How well do first-principles methods describe CsNiCl3-type CsCdBr3?

Lattice constant c
- calculated, DFT-PBEsol: 6.704 Å
- calculated, DFT-PBE: 6.913 Å
- calculated, hybrid DFT (HSE06): 6.853 Å
- calculated, DFT (r2SCAN): 6.764 Å
- lab: 6.726 Å

Lattice thermal conductivity at 300 K
- calculated, Slack's formula on r2SCAN+rVV10's elastic constants: 0.2 W/(m K)
- lab: 0.3 W/(m K) (thermal conductivity, hexagonal, 298 K)

Density
- calculated, DFT (r2SCAN): 4.57 g/cm³
- calculated, HSEsol: 4.71 g/cm³
- calculated, hybrid DFT (HSE06): 4.38 g/cm³
- calculated, r2SCAN+rVV10: 4.79 g/cm³
- calculated, HSE06+D3: 4.82 g/cm³
- calculated, DFT-PBEsol: 4.779 g/cm³
- calculated, DFT-PBE: 4.313 g/cm³
- calculated, r2SCAN+U: 4.56 g/cm³
- lab: 4.77 g/cm³ (hexagonal)

Shear modulus
- calculated, r2SCAN+rVV10: 5 GPa
- lab: 4.5 GPa (hexagonal, G44 = G55 component)
- lab: 7.7 GPa (G66, approximate)

Band gap
- calculated, GW (G0W0 from r2SCAN): 5.20 eV
- calculated, r2SCAN+D3(BJ): 3.52 eV
- calculated, DFT (r2SCAN): 3.56 eV
- calculated, PBE0@PBE: 4.79 eV
- calculated, r2SCAN+D4: 3.56 eV
- calculated, hybrid DFT (HSE06): 4.12 eV
- calculated, SOGGA: 2.87 eV
- calculated, TPSS: 3.19 eV
- calculated, revTPSS: 3.22 eV
- calculated, DFT (LDA): 2.67 eV
- calculated, DD-r2SCANH: 5.58 eV
- calculated, DFT-PBE: 2.92 eV
- calculated, PBE0: 4.67 eV
- calculated, DFT-PBEsol: 2.82 eV
- lab: 4.1 eV (optical gap, experimental value quoted from earlier work)

Lattice constant a
- calculated, DFT-PBEsol: 7.619 Å
- calculated, DFT (r2SCAN): 7.753 Å
- calculated, hybrid DFT (HSE06): 7.843 Å
- calculated, DFT-PBE: 7.894 Å
- lab: 7.675 Å (X-ray diffraction)

Formation energy
- calculated, DFT-PBE: -1.371 eV/atom
- calculated, HSE06+D3: -1.45 eV/atom
- calculated, HSEsol: -1.419 eV/atom
- calculated, r2SCAN+U: -1.5 eV/atom
- calculated, SevenNet-l3i5+D3(BJ) (machine-learned potential): -1.485 eV/atom
- calculated, r2SCAN+rVV10: -1.498 eV/atom
- calculated, PET-OMat-S (machine-learned potential): -1.413 eV/atom
- calculated, DFT-PBEsol: -1.41 eV/atom
- calculated, hybrid DFT (HSE06): -1.47 eV/atom
- calculated, SOGGA: -1.38 eV/atom
- calculated, PET-MAD-S 1.6 (machine-learned potential): -1.62 eV/atom
- calculated, PET-MAD-S 1.6+D3(BJ) (machine-learned potential): -1.68 eV/atom
- calculated, DFT (r2SCAN): -1.605 eV/atom
- lab: -743 kJ/mol, or -1.54 eV/atom (formation enthalpy, powder, 298.1 K, solution calorimetry)